When ZnKP (P$\bar{6}$m2) (in the unit cell of RbZnP) is calculated with optB88-vdW, the C$_{33}$ is 53.14 GPa, the C$_{44}$ is 14.62 GPa, the ν$_{VRH}$ is 0.218, the longitudinal acoustic velocity (polycrystalline average) is 4.928 km/s, the speed of sound (shear waves, polycrystal) is 2.958 km/s and the Debye temperature Θ$_{D}$ from the average sound velocity is 328.1 K.
When HfMg$_{2}$GeO$_{6}$ (R3) is calculated with MN12-SX, the calculated band gap E$_{g}$ is 5.87 eV.
When Y$_{3}$ScGeBiS$_{2}$ (Pm) is calculated with HSE (remark: without LO-TO splitting), the highest Γ-point phonon frequency is 279 1/cm.
When Hf6Bi2As (P-62m) is calculated with HSE, the calculated band gap E$_{g}$ is 0.00 eV.
When MgCa$_{2}$S$_{3}$ (P$\bar{3}$m1) is calculated with MACE-MPA-0 (machine-learned potential), the lowest Γ-point phonon frequency excluding acoustic modes (imaginary reported as negative) is 119.2 1/cm.
We ran r²SCAN on ordered Al$_{0.5}$Ga$_{0.5}$ (R$\bar{3}$m) ((0001) in-plane biaxial strain of -1.5%) (remark: doubtful: the k-mesh, or the interpolation on it, may be too coarse) and found that its cell volume per atom is 16.2 Å^3/atom.
When Si$_{4}$Ge$_{7}$C$_{5}$ (Pm) is calculated with PET-OMat-S (machine-learned potential), the E$_{form}$ is 0.52 eV atom⁻¹.
We ran GGA-PBEsol on ZrMgTe$_{2}$ (P6$_{3}$/mmc) (P = 0.5 GPa) (remark: doubtful: the gap is so narrow that the bands may be inverted) and found that its electron effective mass is 0.59 m0.
When CoV2S6 (C2/m) is calculated with rev-vdW-DF2, the E$_{form}$ is -0.82 eV atom⁻¹.
When CaSbS$_{2}$F (P4/nmm) is calculated with PET-MAD-S 1.6+D3(BJ) (machine-learned potential), the E$_{form}$ is -2.00 eV atom⁻¹.
When C$_{2}$H$_{6}$Cd (P2$_{1}$/c) is calculated with r²SCAN+D3(BJ), the E$_{form}$ is -0.05 eV atom⁻¹.
We ran DSH on HfRb$_{4}$S$_{4}$ (I$\bar{4}$2m) (P = 2 GPa) and found that its calculated band gap E$_{g}$ is 4.98 eV.
We ran TM on Ni$_{2}$PtMn$_{3}$ (Pmma) and found that its electronic DOS in a window of about ±0.4 eV centered on the Fermi energy is 0.543 states/eV per atom, its spin polarisation in the vicinity of the Fermi level is -23.76 % and its max. atomic spin moment m$_{s}$ is 3.682 Bohr magnetons.
When ordered RhAl$_{0.625}$Ga$_{0.375}$ (P1) (ordering with P1 symmetry, 50% of pairs unlike) is calculated with WC (remark: doubtful: it includes the strain energy of another functional's geometry), the E$_{form}$ is -0.81 eV atom⁻¹.
When Pb$_{4}$Rh$_{2}$Mn (P4/mmm) is calculated with HSE (remark: not the ground state), the E$_{form}$ is -0.05 eV atom⁻¹.
Measurements on unstrained CaSnO3 (R-3) find a band gap of 4.4 eV (powder, optical absorption). When ilmenite-type calcium stannate ((0001) in-plane biaxial strain of -1.5%) is calculated with HSE, the calculated band gap E$_{g}$ is 5.03 eV.